Relaxed structures from a DFT study of a vacancy on Zn's site in ZnSe (F-43m)

They can include metastable forms, forms that only their symmetry keeps from distorting, and reference structures, such as a clean host or a free molecule. Many lattices were held, and may come from another functional.

A supercell with the defect (32 Se and 31 Zn atoms, charge -2), relaxed in r2SCAN:
63
Lattice="0 11.3337 0 -11.3337 0 0 0 0 11.3337" pbc="T T T"
Zn -5.668 -0.001 0.001
Zn -5.668 5.665 0.002
Zn -0.001 5.666 0.001
Zn -8.561 2.773 0.075
Zn -2.776 8.558 0.075
Se -9.993 1.341 1.338
Se -1.338 9.995 1.338
Se -4.234 1.416 1.413
Se -1.413 4.237 1.413
Se -7.082 4.252 1.414
Se -9.917 7.1 1.413
Se -4.249 7.085 1.413
Se -7.097 9.921 1.413
Zn -8.561 0.073 2.775
Zn -11.261 2.773 2.775
Zn -5.663 2.819 2.822
Zn -8.515 5.671 2.822
Zn -2.821 5.66 2.822
Zn -5.674 8.512 2.822
Zn -0.076 8.558 2.775
Zn -2.776 11.258 2.775
Se -7.082 1.416 4.249
Se -1.413 1.416 4.233
Se -9.917 4.252 4.249
Se -4.247 4.25 4.247
Se -7.083 7.087 4.247
Se -1.414 7.085 4.249
Se -9.918 9.921 4.233
Se -4.249 9.92 4.249
Zn -0.001 -0.001 5.668
Zn -8.515 2.819 5.674
Zn -2.822 2.819 5.663
Zn -5.668 5.666 5.668
Zn -0.002 5.665 5.668
Zn -8.515 8.512 5.663
Zn -2.822 8.512 5.674
Zn -5.669 11.332 5.668
Se -9.918 1.416 7.097
Se -4.249 1.416 7.082
Se -7.084 4.25 7.084
Se -1.414 4.252 7.082
Se -9.917 7.085 7.082
Se -4.247 7.087 7.084
Se -7.082 9.92 7.082
Se -1.413 9.921 7.097
Zn -5.673 2.819 8.515
Zn -8.515 5.66 8.515
Zn -2.822 5.671 8.515
Zn -5.663 8.512 8.515
Zn -2.776 0.073 8.561
Zn -0.076 2.773 8.561
Zn -11.261 8.558 8.561
Zn -8.561 11.258 8.561
Se -7.097 1.416 9.918
Se -9.918 4.237 9.918
Se -4.249 4.252 9.918
Se -7.082 7.085 9.917
Se -1.413 7.1 9.917
Se -4.234 9.921 9.918
Se -1.339 1.341 9.992
Se -9.993 9.995 9.992
Zn -2.776 2.773 11.261
Zn -8.561 8.558 11.261

A supercell with the defect (108 Se and 107 Zn atoms, charge -2), relaxed in r2SCAN:
215
Lattice="0 17.0006 0 -17.0006 0 0 0 0 17.0006" pbc="T T T"
Zn -11.369 -0.001 0.001
Zn -5.632 0 0
Zn -8.5 2.826 0
Zn 0 5.631 0
Zn -11.344 5.657 0.005
Zn -14.175 8.5 0
Zn -8.5 8.5 0
Zn -2.826 8.5 0
Zn -5.657 11.344 0.004
Zn 0 11.369 0
Zn -8.5 14.174 0
Zn -14.235 2.765 0.077
Zn -2.765 14.236 0.075
Se -15.668 1.333 1.335
Se -1.33 15.671 1.329
Se -9.922 1.415 1.415
Se -4.229 1.416 1.415
Se -12.753 4.248 1.412
Se -7.081 4.248 1.418
Se -1.416 4.229 1.415
Se -15.586 7.078 1.415
Se -9.917 7.084 1.415
Se -4.247 7.081 1.417
Se -12.753 9.919 1.418
Se -7.083 9.918 1.415
Se -1.414 9.922 1.414
Se -15.585 12.772 1.414
Se -9.919 12.753 1.417
Se -4.247 12.754 1.411
Se -12.771 15.585 1.415
Se -7.078 15.586 1.415
Zn -8.5 0 2.826
Zn -14.234 0.076 2.766
Zn -16.925 2.767 2.766
Zn -11.348 2.831 2.832
Zn -5.643 2.815 2.815
Zn -2.815 5.643 2.815
Zn -14.17 5.652 2.831
Zn -8.499 5.662 2.829
Zn -11.339 8.501 2.829
Zn -5.662 8.5 2.829
Zn 0 8.5 2.826
Zn -8.501 11.339 2.829
Zn -2.83 11.349 2.83
Zn -14.186 11.358 2.815
Zn -11.357 14.186 2.815
Zn -5.651 14.17 2.83
Zn -0.075 14.236 2.763
Zn -2.764 16.925 2.763
Se -12.752 1.412 4.249
Se -7.081 1.418 4.248
Se -1.415 1.416 4.228
Se -15.589 4.249 4.249
Se -4.248 4.249 4.248
Se -7.083 7.084 4.249
Se -1.417 7.081 4.247
Se -15.583 9.92 4.247
Se -9.917 9.918 4.249
Se -4.249 9.917 4.249
Se -12.752 12.753 4.248
Se -7.083 12.752 4.249
Se -1.41 12.754 4.246
Se -15.585 15.586 4.228
Se -9.919 15.583 4.248
Se -4.246 15.59 4.246
Se -9.916 4.25 4.25
Se -12.751 7.084 4.25
Zn 0 0 5.63
Zn -2.815 2.815 5.642
Zn -14.186 14.186 5.642
Zn -11.343 0.004 5.658
Zn -14.17 2.831 5.653
Zn -8.499 2.829 5.663
Zn -16.997 5.658 5.658
Zn -11.337 5.664 5.665
Zn -5.661 5.661 5.661
Zn -14.172 8.501 5.663
Zn -8.5 8.5 5.664
Zn -2.829 8.5 5.662
Zn -11.34 11.34 5.661
Zn -5.663 11.337 5.664
Zn -0.004 11.344 5.657
Zn -8.501 14.172 5.662
Zn -2.83 14.17 5.651
Zn -5.656 16.996 5.657
Se -15.586 1.415 7.078
Se -9.917 1.416 7.084
Se -4.247 1.418 7.081
Se -12.751 4.25 7.085
Se -7.083 4.25 7.083
Se -1.418 4.247 7.081
Se -15.585 7.084 7.084
Se -9.917 7.084 7.084
Se -4.249 7.083 7.083
Se -12.751 9.918 7.083
Se -7.083 9.918 7.083
Se -1.415 9.918 7.083
Se -15.583 12.754 7.081
Se -9.917 12.752 7.083
Se -4.249 12.752 7.083
Se -12.753 15.583 7.081
Se -7.083 15.586 7.083
Se -1.414 15.586 7.078
Zn -14.175 0 8.501
Zn -8.5 0 8.5
Zn -2.826 0 8.5
Zn -11.339 2.828 8.502
Zn -5.662 2.829 8.499
Zn 0 2.826 8.501
Zn -14.173 5.661 8.502
Zn -8.501 5.663 8.501
Zn -2.829 5.662 8.499
Zn -11.338 8.5 8.501
Zn -5.664 8.5 8.5
Zn -0.001 8.5 8.5
Zn -14.172 11.339 8.499
Zn -8.5 11.337 8.5
Zn -2.829 11.339 8.501
Zn -11.339 14.172 8.499
Zn -5.662 14.172 8.501
Zn 0 14.175 8.5
Se -12.754 1.417 9.92
Se -7.084 1.416 9.916
Se -1.415 1.415 9.922
Se -15.583 4.247 9.92
Se -9.918 4.249 9.918
Se -4.25 4.25 9.916
Se -12.751 7.083 9.918
Se -7.084 7.084 9.917
Se -1.416 7.083 9.917
Se -15.585 9.917 9.917
Se -9.917 9.917 9.917
Se -4.249 9.918 9.917
Se -12.751 12.751 9.916
Se -7.082 12.752 9.917
Se -1.417 12.754 9.919
Se -15.586 15.586 9.923
Se -9.917 15.585 9.917
Se -4.247 15.583 9.919
Zn -5.658 0.004 11.342
Zn -8.502 2.828 11.339
Zn -2.832 2.831 11.348
Zn -11.341 5.66 11.341
Zn -5.664 5.664 11.336
Zn -0.005 5.657 11.343
Zn -14.173 8.499 11.339
Zn -8.501 8.5 11.337
Zn -2.829 8.501 11.338
Zn -16.997 11.343 11.342
Zn -11.337 11.336 11.337
Zn -5.661 11.34 11.34
Zn -14.17 14.169 11.349
Zn -8.499 14.172 11.338
Zn -11.344 16.996 11.343
Zn 0 0 11.371
Zn -14.187 2.813 11.359
Zn -2.815 14.186 11.358
Se -15.586 1.414 12.774
Se -9.92 1.417 12.753
Se -4.249 1.412 12.752
Se -12.753 4.247 12.753
Se -7.085 4.25 12.751
Se -1.412 4.248 12.753
Se -15.583 7.081 12.753
Se -9.918 7.083 12.751
Se -4.25 7.084 12.75
Se -12.751 9.916 12.751
Se -7.083 9.918 12.751
Se -1.417 9.919 12.753
Se -15.588 12.752 12.752
Se -9.916 12.751 12.75
Se -4.248 12.753 12.752
Se -12.753 15.588 12.753
Se -7.081 15.583 12.753
Se -1.415 15.585 12.773
Zn -8.5 0 14.174
Zn -2.768 0.076 14.234
Zn -11.358 2.814 14.187
Zn -5.653 2.831 14.169
Zn -0.077 2.765 14.236
Zn -14.187 5.642 14.187
Zn -8.502 5.662 14.172
Zn -2.832 5.652 14.17
Zn -11.339 8.498 14.172
Zn -5.662 8.501 14.172
Zn 0 8.5 14.175
Zn -14.169 11.348 14.17
Zn -8.499 11.338 14.172
Zn -2.815 11.358 14.186
Zn -16.925 14.233 14.234
Zn -11.348 14.169 14.169
Zn -5.643 14.186 14.185
Zn -14.235 16.923 14.236
Se -12.772 1.414 15.586
Se -7.079 1.415 15.585
Se -15.586 4.228 15.586
Se -9.92 4.247 15.583
Se -4.249 4.249 15.589
Se -12.754 7.08 15.583
Se -7.084 7.084 15.585
Se -1.415 7.078 15.586
Se -15.586 9.922 15.585
Se -9.917 9.917 15.585
Se -4.247 9.92 15.583
Se -12.751 12.752 15.588
Se -7.081 12.753 15.583
Se -1.415 12.772 15.585
Se -9.922 15.586 15.586
Se -4.229 15.586 15.585
Se -1.335 1.333 15.668
Se -15.668 15.665 15.668
Zn -2.767 2.767 16.924
Zn -14.233 14.233 16.924
Zn -5.658 5.658 16.997
Zn -11.343 11.342 16.997

A supercell with the defect (32 Se and 31 Zn atoms, charge -2), relaxed in HSE06 with r2SCAN's correction to the forces for the k-mesh:
63
Lattice="0 11.401 0 -11.401 0 0 0 0 11.401" pbc="T T T"
Zn -5.701 -0.001 0.001
Zn -5.703 5.698 0.001
Zn -0.001 5.7 0.001
Zn -8.611 2.79 0.073
Zn -2.794 8.607 0.074
Se -10.045 1.356 1.353
Se -4.26 1.424 1.422
Se -7.124 4.277 1.422
Se -1.422 4.263 1.422
Se -9.976 7.141 1.422
Se -4.277 7.125 1.423
Se -7.138 9.979 1.422
Se -1.357 10.044 1.357
Zn -8.61 0.072 2.792
Zn -11.329 2.791 2.793
Zn -5.697 2.836 2.838
Zn -8.565 5.704 2.838
Zn -2.839 5.695 2.838
Zn -5.706 8.562 2.838
Zn -0.074 8.607 2.794
Zn -2.794 11.327 2.794
Se -7.123 1.425 4.274
Se -1.422 1.425 4.26
Se -9.976 4.278 4.275
Se -4.273 4.275 4.273
Se -7.126 7.128 4.273
Se -1.423 7.125 4.276
Se -9.977 9.979 4.26
Se -4.276 9.978 4.276
Zn -0.001 -0.001 5.701
Zn -8.565 2.836 5.705
Zn -2.838 2.836 5.697
Zn -5.702 5.699 5.702
Zn -0.001 5.698 5.702
Zn -8.565 8.563 5.697
Zn -2.838 8.563 5.706
Zn -5.703 11.4 5.702
Se -9.976 1.425 7.138
Se -4.275 1.425 7.123
Se -7.126 4.275 7.126
Se -1.423 4.277 7.124
Se -9.976 7.126 7.123
Se -4.273 7.128 7.126
Se -7.124 9.979 7.124
Se -1.422 9.979 7.138
Zn -2.793 0.072 8.609
Zn -5.705 2.836 8.564
Zn -0.073 2.79 8.611
Zn -8.565 5.696 8.565
Zn -2.838 5.704 8.565
Zn -11.329 8.608 8.609
Zn -5.697 8.563 8.565
Zn -8.611 11.328 8.611
Se -7.138 1.425 9.976
Se -1.353 1.356 10.045
Se -9.976 4.263 9.976
Se -4.275 4.278 9.976
Se -7.123 7.126 9.976
Se -1.422 7.141 9.977
Se -10.045 10.048 10.045
Se -4.26 9.979 9.977
Zn -2.793 2.791 11.329
Zn -8.61 8.609 11.329

A supercell with the defect (32 Se and 31 Zn atoms, charge -2), relaxed in PBEsol with r2SCAN's correction to the forces for the k-mesh:
63
Lattice="0 11.2805 0 -11.2805 0 0 0 0 11.2805" pbc="T T T"
Zn -5.642 5.639 0.001
Zn -0.001 5.639 0.001
Zn -5.642 11.279 0.001
Zn -8.525 2.755 0.079
Zn -2.758 8.523 0.079
Se -9.972 1.309 1.306
Se -1.306 9.975 1.306
Se -4.21 1.408 1.405
Se -7.052 4.228 1.405
Se -1.405 4.212 1.405
Se -9.872 7.071 1.405
Se -4.225 7.055 1.405
Se -7.068 9.875 1.405
Zn -8.525 0.076 2.758
Zn -11.204 2.755 2.758
Zn -5.636 2.804 2.807
Zn -8.476 5.645 2.807
Zn -2.807 5.633 2.807
Zn -5.648 8.473 2.807
Zn -0.079 8.523 2.758
Zn -2.758 11.202 2.758
Se -7.052 1.408 4.225
Se -1.405 1.408 4.21
Se -9.873 4.228 4.225
Se -4.227 4.229 4.226
Se -7.051 7.054 4.226
Se -1.405 7.055 4.225
Se -9.872 9.875 4.21
Se -4.225 9.875 4.225
Zn -8.476 2.804 5.648
Zn -2.807 2.804 5.636
Zn -5.642 5.639 5.642
Zn -0.001 5.639 5.642
Zn -8.476 8.473 5.636
Zn -2.807 8.473 5.648
Zn -5.642 11.279 5.642
Zn -0.001 11.279 5.642
Se -9.872 1.408 7.068
Se -4.225 1.408 7.052
Se -7.051 4.229 7.051
Se -1.405 4.228 7.052
Se -9.873 7.055 7.052
Se -4.227 7.054 7.051
Se -7.052 9.875 7.052
Se -1.405 9.875 7.068
Zn -2.758 0.076 8.525
Zn -5.648 2.804 8.476
Zn -0.079 2.755 8.525
Zn -8.476 5.633 8.476
Zn -2.807 5.645 8.476
Zn -11.204 8.523 8.525
Zn -5.636 8.473 8.476
Zn -8.525 11.202 8.525
Se -7.068 1.408 9.872
Se -9.872 4.212 9.872
Se -4.225 4.228 9.873
Se -7.052 7.055 9.873
Se -1.405 7.071 9.872
Se -4.21 9.875 9.872
Se -1.306 1.309 9.972
Se -9.972 9.975 9.972
Zn -2.758 2.755 11.204
Zn -8.525 8.523 11.204
